Computed values

Crystal; Space group; System; Method; Volume [Å³ per atom]; experiment
AuClLi₂; Fm-3m; -; r2SCAN; 18.1; -
CdI2-type S₂Si; -; +0.5% uniaxial strain parallel to [11-20]; HSE06+D3; 18.3; unstrained S2Si (I-42d): volume = 21.34 Å³/atom (diffraction)
CCdN₂; R-3m; -; LDA; 12.6; volume = 13.10 Å³/atom (diffraction)
CSi₃Ta₈; P422; -; HSE06; 15.2; -